We ran DFT-LDA on S5 Te1 W3 (Cm) (remark: doubtful: it includes the strain energy of another functional's geometry) and found that its ΔHf is -0.88 eV atom⁻¹.
We ran HSE12 on Sc3GeSe2 (Immm) (+3% uniaxial strain along [100]) and found that its lowest optical phonon frequency at Γ (imaginary shown as negative) is 110.3 cm-1.
When RbLiHgF6 (P312) is calculated with HSE06 hybrid DFT, the DOS near EF (about ±0.2 eV) is 0.916 states/eV per atom.
We ran r2SCAN meta-GGA on Se1 Si1 Zr3 (Cmcm) (+0.8% (001) biaxial strain) and found that its lattice parameter along the a axis is 3.697 Å, its unit-cell edge length b is 12.54 Å, its c-axis length is 9.049 Å, its density ρ is 6.025 g/cm³, its average distance from each atom to its closest neighbor is 2.643 Å and its d_min(Zr–first shell) is 2.526 Å.
When MgSc2Ni (P4/mmm) is calculated with MACE-MPA-0 (machine-learned potential), the C44 is 42.07 GPa, the Poisson's ratio (Hill) is 0.286, the speed of sound (longitudinal, polycrystalline) is 5.239 km/s, the transverse wave speed cT in a polycrystalline solid is 2.867 km/s and the Debye temperature derived from elastic moduli is 351.9 K.
We ran DFT (PBEsol) on Nb1 O4 Y1 (I41/amd) and found that its electron effective mass is 0.99 m0.
We ran r2SCAN meta-GGA on Ni1 Ti3 (Pm-3n) and found that its ΔHf is -0.18 eV atom⁻¹.
When TiZn2Si (P4/mmm) (-1% biaxial strain in the (001) plane) is calculated with MACE-MPA-0 (machine-learned potential), the volume per atom is 14.2 Å^3/atom.
When Hg1 Pb1 Se2 (P-4m2) is calculated with MGGAC, the calculated Eg is 0.82 eV.
When AgInS2 (Pmn21) is calculated with DFT-LDA, the DOS near EF (about ±0.4 eV) is 0.085 states/eV per atom.
We ran HSE06 hybrid DFT on Sr1 Y1 Zn4 (Immm) and found that its DOS near EF (about ±0.2 eV) is 0.574 states/eV per atom.
We ran revTPSS on Mo2 Si2 Ti1 Zr1 (P4mm) and found that its volume per atom is 16.1 Å^3/atom.
When Fe2 Ni1 W1 (P4/mmm) (at p = 2.5 GPa) is calculated with EAM (force field) (remark: doubtful: it relaxed to a cell whose proportions differ from the given one's by over 8%; without LO-TO splitting), the highest-frequency Γ mode without LO–TO splitting is 318 cm-1.
When Pt1 Se4 Sn1 (Imma) is calculated with r2SCAN meta-GGA, the hole effective mass mh* harmonically averaged over directions is 0.544 m0, the G_Hill is 25.90 GPa, the Young's modulus E in the Hill approximation is 64.23 GPa, the Poisson's ratio (Hill) is 0.240 and the speed of sound (longitudinal, polycrystalline) is 3.332 km/s.
We ran DFT (PBEsol) on Cu2HgSnSeSTe2 (P1) and found that its DOS near EF (about ±0.4 eV) is 0.148 states/eV per atom, its G_Hill is 20.74 GPa, its Young's modulus E in the Hill approximation is 55.65 GPa, its maximum zone-centre phonon frequency ω_max of the modelled cell is 293.6 cm-1, its ΔE_mix vs. C2 Cu2HgSnSe2Te2 and C2 Cu2HgSnS2Te2 is 0.349 meV/atom and its Poisson's ratio (Hill) is 0.342.
We ran vdW-DF-cx on Cs1 S2 V1 (C2/c) and found that its net magnetic moment μ is 0.11 Bohr magnetons per atom.
When Ge1 P2 (Pa-3) is calculated with DFT (PBEsol), the volume per atom is 17.4 Å^3/atom.
When Mo3 S5 Se3 Ti1 (P3m1) (keeping the TiSn3S5Se3 lattice) is calculated with rVV10, the average distance from each atom to its closest neighbor is 2.559 Å and the mean Mo-site bond distance (CN = 6) is 2.565 Å.
We ran PET-OMat-S (machine-learned potential) on half-Heusler MgPtSb (-0.5% (110) biaxial strain) and found that its lowest optical phonon frequency at Γ (imaginary shown as negative) is 121.9 cm-1.
We ran LAK on NiPtO3 (R-3) and found that its maximum site-projected spin moment is 1.650 Bohr magnetons.
When Ru1 Sn2 (I4/mcm) is calculated with r2SCAN meta-GGA, the calculated Eg is 0.00 eV.
We ran DD-RSH-CAM on Ca1 O2 Sr1 (R-3m) and found that its calculated Eg is 6.44 eV.
When AuIn2Pd2Sb (R-3m) is calculated with DFT (PBEsol), the electron-phonon resistivity at 300 K is 31.8 uOhm cm.
As measured, unstrained Pt3Sn (Pm-3m) has a volume of 16.00 Å³/atom (diffraction). We ran MACE-MPA-0 (machine-learned potential) on L12 Pt3Sn (+0.5% (111) biaxial strain) and found that its volume per atom is 16.8 Å^3/atom.